Calculated properties

When tetragonal ordered InP0.5As0.5 in P-4m2, tetragonal (+2% axial strain in the [100] direction) is calculated with PBE, the lattice constant c is 5.995 Å, the density is 4.964 g/cm³, the mean distance to the nearest neighbour is 2.615 Å, the shortest distance from P to its first shell of neighbours is 2.596 Å, the longest distance from P to its first shell of neighbours is 2.611 Å and the mean transverse strain is -0.549 %.

When tetragonal manganese distannide in I4/mcm, tetragonal (-0.75% isotropic strain within the (100) plane) is calculated with PBEsol, the lattice constant c is 5.280 Å, the density is 8.750 g/cm³, the mean distance to the nearest neighbour is 2.716 Å, the shortest distance from Sn to its first shell of neighbours is 2.755 Å, the longest distance from Sn to its first shell of neighbours is 3.444 Å and the strain normal to the (100) plane is 0.353 %. As measured, unstrained MnSn2 (CuAl2 (C16) type, I4/mcm) has c = 5.445 Å (X-ray diffraction).

When trigonal Y2AuAlTe5 in P3m1, trigonal (+2.4% isotropic strain within the (10-10) plane) is calculated with rev-vdW-DF2, the lattice constant c is 17.51 Å, the density is 6.242 g/cm³, the mean distance to the nearest neighbour is 2.877 Å, the shortest distance from Y to its first shell of neighbours is 2.946 Å, the longest distance from Y to its first shell of neighbours is 3.252 Å and the strain normal to the (10-10) plane is -1.256 %.

We ran PBE+D3(BJ) on HgAgBrI in P3m1 (remark: doubtful) and found that its lattice constant c is 23.53 Å and its longest distance from Hg to its first shell of neighbours is 3.376 Å.

We ran PBE on cinnabar-type cadmium telluride (-1.5% isotropic strain within the (10-10) plane) and found that its lattice constant c is 10.28 Å, its density is 6.336 g/cm³, its mean distance to the nearest neighbour is 2.862 Å, its shortest distance from Te to its first shell of neighbours is 2.857 Å, its longest distance from Te to its first shell of neighbours is 2.880 Å and its strain normal to the (10-10) plane is 1.514 %. In the lab, unstrained CdTe (cubic, F-43m) shows a density of 5.85 g/cm³.

When hexagonal VMoN2 in P-6m2, hexagonal (+1% axial strain in the [11-20] direction) is calculated with PBE, the lattice constant c is 5.465 Å, the density is 7.646 g/cm³, the mean distance to the nearest neighbour is 2.111 Å, the shortest distance from N to its first shell of neighbours is 2.097 Å, the longest distance from N to its first shell of neighbours is 2.163 Å and the mean transverse strain is -0.193 %.

We ran PBE on quartz-type germania (+2% isotropic strain within the (10-10) plane) and found that its lattice constant c is 5.881 Å, its density is 3.928 g/cm³, its mean distance to the nearest neighbour is 1.768 Å, its shortest distance from Ge to its first shell of neighbours is 1.767 Å, its longest distance from Ge to its first shell of neighbours is 1.773 Å and its strain normal to the (10-10) plane is -1.360 %. Experiment gives unstrained GeO2 (P3121) a = 4.989, c = 5.653 Å (298 K, diffraction). Experiment gives unstrained GeO2 (trigonal, C8 type, P3121) a density of 4.23 g/cm³.

We ran PBE on rhombohedral Ga2Al3As4Sb in R3m, rhombohedral (+2.4% isotropic strain within the (10-10) plane) and found that its lattice constant c is 51.84 Å, its density is 4.134 g/cm³, its mean distance to the nearest neighbour is 2.530 Å, its shortest distance from Ga to its first shell of neighbours is 2.520 Å, its longest distance from Ga to its first shell of neighbours is 2.552 Å and its strain normal to the (10-10) plane is -1.371 %.

We ran rev-vdW-DF2 on CdPbO2 in P4mm (remark: doubtful) and found that its lattice constant c is 3.925 Å.

We ran PBEsol on rhombohedral Co3PdSi4 in R3, rhombohedral (-1% isotropic strain within the (10-10) plane) and found that its lattice constant c is 7.796 Å, its density is 7.303 g/cm³, its mean distance to the nearest neighbour is 2.323 Å, its shortest distance from Si to its first shell of neighbours is 2.308 Å, its longest distance from Si to its first shell of neighbours is 2.916 Å and its strain normal to the (10-10) plane is 0.945 %.

When anatase TiO2 in I41/amd (-1.5% biaxial strain in the (100) plane) is calculated with r2SCAN, the lattice constant c is 9.440 Å, the density is 3.947 g/cm³, the mean distance to the nearest neighbour is 1.919 Å, the shortest distance from Ti to its first shell of neighbours is 1.906 Å, the longest distance from Ti to its first shell of neighbours is 2.002 Å and the strain normal to the (100) plane is 1.270 %. Experimentally, unstrained TiO2 (anatase, I41/amd) has a = 3.78, c = 9.51 Å (single crystal) and a density of 3.9 g/cm³ (specific gravity).

We ran PBE on Rb2FBr in P4/mbm (-0.5% uniaxial strain along [100]) and found that its lattice constant c is 3.938 Å, its density is 3.475 g/cm³, its mean distance to the nearest neighbour is 2.963 Å, its shortest distance from F to its first shell of neighbours is 2.752 Å, its longest distance from F to its first shell of neighbours is 2.752 Å and its mean transverse strain is 0.068 %.

When trigonal ordered ZrS0.5Se1.5 in P-3m1, trigonal is calculated with PBE+D3(BJ) (remark: doubtful), the lattice constant c is 23.84 Å.

We ran PBEsol on hexagonal cesium platinide in P63/mmc, hexagonal and found that its lattice constant c is 7.679 Å and its density is 7.194 g/cm³.

When tetragonal PbSnNb2O6 in P4/mmm, tetragonal (+2.4% isotropic strain within the (100) plane) is calculated with PBEsol, the lattice constant c is 8.243 Å, the density is 7.464 g/cm³, the mean distance to the nearest neighbour is 2.192 Å, the shortest distance from Sn to its first shell of neighbours is 2.859 Å, the longest distance from Sn to its first shell of neighbours is 2.916 Å and the strain normal to the (100) plane is -1.437 %.

When hexagonal ordered Ta0.5Nb0.5C in P-6, hexagonal (-3% isotropic strain within the (10-10) plane) is calculated with PBEsol, the lattice constant c is 5.826 Å, the density is 10.53 g/cm³, the mean distance to the nearest neighbour is 2.133 Å, the shortest distance from Nb to its first shell of neighbours is 2.164 Å, the longest distance from Nb to its first shell of neighbours is 2.197 Å and the strain normal to the (10-10) plane is 4.583 %.

We ran PBEsol on tetragonal NbNi9Al2 in P4/mmm, tetragonal (+1.5% axial strain in the [100] direction) and found that its lattice constant c is 10.49 Å, its density is 8.298 g/cm³, its mean distance to the nearest neighbour is 2.482 Å, its shortest distance from Nb to its first shell of neighbours is 2.528 Å, its longest distance from Nb to its first shell of neighbours is 2.550 Å and its mean transverse strain is -0.515 %.

We ran PBE on tetragonal LaZnPO in P4/nmm, tetragonal (-1% isotropic strain within the (100) plane) and found that its lattice constant c is 8.862 Å, its density is 5.783 g/cm³, its mean distance to the nearest neighbour is 2.419 Å, its shortest distance from O to its first shell of neighbours is 2.360 Å, its longest distance from O to its first shell of neighbours is 2.377 Å and its strain normal to the (100) plane is 0.496 %. As measured, unstrained LaZnPO (P4/nmm) has a = 4.04, c = 8.908 Å (powder).

When Hf2Zr2N3 in R3m (-2.25% biaxial strain in the (10-10) plane) is calculated with PBE, the lattice constant c is 31.20 Å, the density is 10.43 g/cm³, the mean distance to the nearest neighbour is 2.233 Å, the shortest distance from N to its first shell of neighbours is 2.195 Å, the longest distance from N to its first shell of neighbours is 2.330 Å and the strain normal to the (10-10) plane is 1.597 %.

When orthorhombic HfZrO3Se in Pmm2, orthorhombic is calculated with PBEsol (remark: doubtful), the lattice constant c is 6.980 Å.

We ran PBE+D3(BJ) on hexagonal ordered AlSe0.5S0.5 in P-6m2, hexagonal (remark: doubtful) and found that its lattice constant c is 16.04 Å.

When hexagonal HfZr5N6 in P-6m2, hexagonal (+1% isotropic strain within the (10-10) plane) is calculated with r2SCAN, the lattice constant c is 16.61 Å, the density is 8.181 g/cm³, the mean distance to the nearest neighbour is 2.283 Å, the shortest distance from Zr to its first shell of neighbours is 2.288 Å, the longest distance from Zr to its first shell of neighbours is 2.323 Å and the strain normal to the (10-10) plane is -0.520 %.

When tetragonal PdZnAl4 in I422, tetragonal (+2.4% isotropic strain within the (100) plane) is calculated with PBE, the lattice constant c is 5.141 Å, the density is 4.659 g/cm³, the mean distance to the nearest neighbour is 2.641 Å, the shortest distance from Pd to its first shell of neighbours is 2.571 Å, the longest distance from Pd to its first shell of neighbours is 2.688 Å and the strain normal to the (100) plane is -2.637 %.

We ran PBEsol on FePtNi6 in P4/mmm (+2% uniaxial strain along [100]) and found that its lattice constant c is 7.013 Å, its density is 11.18 g/cm³, its mean distance to the nearest neighbour is 2.456 Å, its shortest distance from Pt to its first shell of neighbours is 2.527 Å, its longest distance from Pt to its first shell of neighbours is 2.570 Å and its mean transverse strain is -0.709 %.